With r²SCAN+rVV10, we obtain for BeP₂O₆ (beryllium metaphosphate) [P6₁] a mean atomic volume of 16.4 A^3/atom. Measurements on BeP2O6 (P21/c) find a volume of 11.51 Å³/atom (diffraction).